PET-OMat-S (machine-learned potential) gives cooperite (platinum monosulfide) (under an applied pressure of 12 GPa) a cell volume per atom of 17 Å3/atom. Measurements on PtS (P42/mmc) at ambient pressure find a volume of 18.36 Å³/atom (diffraction). PBE gives cubic copper (Fm-3m) (under an applied pressure of 4.5 GPa) a cell volume per atom of 12 Å3/atom. Experimentally, Cu (Fm-3m) at ambient pressure has a volume of 11.79 Å³/atom (293 K, diffraction). PET-OMAD-S (machine-learned potential) gives Ca6As2PI3 (C2/m) a cell volume per atom of 29 Å3/atom. LDA gives hexagonal cadmium telluride a cell volume per atom of 34 Å3/atom. In the lab, CdTe (F-43m) shows a volume of 34.01 Å³/atom (diffraction). CHGNet 0.3.0 (machine-learned potential) predicts that AlB2-type scandium diboride (P6/mmm) has a cell volume per atom of 10 Å3/atom. Experimentally, it has a volume of 10.08 Å³/atom (diffraction). optB88-vdW gives rhombohedral ordered Mg<sub>0.5</sub>Zn<sub>0.5</sub>Se (R3m) a cell volume per atom of 25 Å3/atom. PBE+rVV10L gives C15 ZrV2 (Fd-3m) a cell volume per atom of 16 Å3/atom. In the lab, ZrV2 (Fd-3m) shows a volume of 17.01 Å³/atom (diffraction). PBEsol gives ScInN2 (R-3m) (+2.4% biaxial strain in the (10-10) plane) a cell volume per atom of 12 Å3/atom. Stillinger-Weber (force field) gives rhombohedral ordered ZnS<sub>0.5</sub>Te<sub>0.5</sub> (R3m) ((0001)-plane biaxial strain: +1.5%) a cell volume per atom of 25 Å3/atom. PBE predicts that cubic lithium fluoride (Fm-3m) has a cell volume per atom of 8 Å3/atom. When it is measured, the volume is 8.17 Å³/atom (diffraction). PBEsol gives tetragonal strontium dicarbide (uniaxial strain ∥ [110]: -1%) a cell volume per atom of 18 Å3/atom. As measured, unstrained SrC2 (I4/mmm) has a volume of 19.09 Å³/atom (diffraction). PBE predicts that orthorhombic barium monosilicide (Cmcm) has a cell volume per atom of 32 Å3/atom. Experimentally, it has a volume of 30.97 Å³/atom (diffraction). LDA predicts that CGeTi<sub>2</sub> MAX phase (under an applied pressure of 3 GPa) has a cell volume per atom of 12 Å3/atom. AM05 predicts that wurtzite AlN (P63mc) (-1.5% biaxial strain in the (0001) plane) has a cell volume per atom of 10 Å3/atom. Experiment gives unstrained AlN (P63mc) a volume of 10.43 Å³/atom (diffraction). SCAN predicts that rhombohedral BInNP (R3m) has a cell volume per atom of 14 Å3/atom. PBEsol gives cubic H<sub>3</sub>ILi<sub>4</sub> (Pm-3m) a cell volume per atom of 16 Å3/atom. Stillinger-Weber (force field) gives wurtzite cadmium selenide (P6<sub>3</sub>mc) ((0001)-plane biaxial strain: -1%) a cell volume per atom of 27 Å3/atom. In experiments on unstrained CdSe (P63mc), the volume is 28.05 Å³/atom (diffraction). LDA gives B3 aluminum arsenide (uniaxial strain ∥ [110]: +3%) a cell volume per atom of 23 Å3/atom. Experimentally, unstrained AlAs (F-43m) has a volume of 22.67 Å³/atom (diffraction). PBEsol gives tetragonal ordered Mg<sub>0.5</sub>Cd<sub>0.5</sub>Te (P-4m2) a cell volume per atom of 34 Å3/atom. SevenNet-l3i5 (machine-learned potential) gives cubic cesium silver bismuth chloride (under an applied pressure of 4 GPa) a cell volume per atom of 29 Å3/atom. In experiments on Cs2AgBiCl6 (Fm-3m) at ambient pressure, the volume is 31.43 Å³/atom (293 K, diffraction). PBE+D3(BJ) predicts that cubic ordered K<sub>0.75</sub>Li<sub>0.25</sub>I (Pm-3m) has a cell volume per atom of 40 Å3/atom. r2SCAN gives rock-salt BaS (Fm-3m) (+0.75% biaxial strain in the (111) plane) a cell volume per atom of 33 Å3/atom. In the lab, unstrained BaS (Fm-3m) shows a volume of 32.58 Å³/atom (diffraction). PET-OMat-S (machine-learned potential) gives In2BP2As (I-4m2) a cell volume per atom of 22 Å3/atom. PBEsol gives trigonal strontium aluminum germanide SrAl<sub>2</sub>Ge<sub>2</sub> (P-3m1) a cell volume per atom of 23 Å3/atom. vdW-DF gives CaF2-type nickel disilicide (uniaxial strain ∥ [001]: -2.25%) a cell volume per atom of 14 Å3/atom. In experiments on unstrained NiSi2 (Fm-3m), the volume is 13.17 Å³/atom (diffraction). SevenNet-l3i5 (machine-learned potential) gives body-centered cubic molybdenum a cell volume per atom of 16 Å3/atom. As measured, Mo (Im-3m) has a volume of 15.58 Å³/atom (diffraction). PBEsol predicts that tetragonal intermetallic WCu (P4/nmm) has a cell volume per atom of 14 Å3/atom. RPBE predicts that 2H-silicon has a cell volume per atom of 21 Å3/atom. As measured, Si (Fd-3m) has a volume of 20.02 Å³/atom (diffraction). PBE gives rutile MgF2 (P42/mnm) a cell volume per atom of 11 Å3/atom. When MgF2 (P42/mnm) is measured, the volume is 10.73 Å³/atom (diffraction). PET-OMAD-S (machine-learned potential) predicts that tetragonal ordered In<sub>0.25</sub>Ga<sub>0.75</sub>As (P-4m2) has a cell volume per atom of 24 Å3/atom. r2SCAN gives Pt3Ga (I4/mcm) a cell volume per atom of 15 Å3/atom. Experimentally, Pt3Ga (P4/mbm) has a volume of 14.76 Å³/atom (diffraction). PBE+D3(BJ) gives antiperovskite NSbSr<sub>3</sub> a cell volume per atom of 28 Å3/atom.